We ran HSE on Cd5TeSe4 [P3m1] and found that its computed least direct gap is 0.86 eV, its computed band gap with spin-orbit coupling is 0.57 eV and its computed least direct gap with spin-orbit coupling is 0.57 eV. When CdSe0.8Te0.2 (alloy, P63mc) is measured, the band gap is 1.56 eV (film, optical absorption).
When BaAg(SeO3)2 [C2/c] is calculated with r²SCAN, the nearest neighbours (Se–O) is 1.67 Å, the nearest neighbours (Ag–O) is 2.13 Å and the nearest neighbours (Ba–O) is 2.74 Å.
When La2RhZn3Ga4 [P-4m2] is calculated with r²SCAN, the reflectance (450 nm) is 52 %, the reflectance (550 nm) is 58 %, the reflectance (633 nm) is 61 % and the reflectance (650 nm) is 61 %.
We ran r2SCAN+rVV10 on C6H4AgNO2 [P21/c] and found that its nearest neighbours (C–H) is 1.08 Å, its nearest neighbours (C–O) is 1.23 Å, its nearest neighbours (C–N) is 1.34 Å, its nearest neighbours (C–C) is 1.38 Å and its nearest neighbours (Ag–N) is 2.18 Å.
We ran r2SCAN+rVV10 on Ca2BiAs [P4/mmm] and found that its width of hyperbolic range is 1.78 eV and its mean interband ε2 from 800 to 2500 nm is 2.3.
When MnC2O4·2H2O [C2/c] is calculated with r2SCAN+U+rVV10, the distance to the next valence band of its spin is 0.00 eV.
When Y2Rh2Ag [P4/mbm] is calculated with r²SCAN, the plasma frequency is 3.61 eV, the rms Fermi velocity is 4.37 ×10⁵ m/s, the resistivity times mean free path is 17.4 ×10⁻¹⁶ Ω m², the lowest plasma frequency is 3.46 eV, the highest plasma frequency is 3.89 eV and the resistivity times mean free path along best axis is 16.1 ×10⁻¹⁶ Ω m².
We ran r²SCAN on Na2Sr2MoO6 [C2/m] and found that its electron mass (at 6° from the normal to the ab plane) is 2.0 m_e, its electron mass (along b) is 2.5 m_e and its electron mass (at 6° from a) is 3.5 m_e.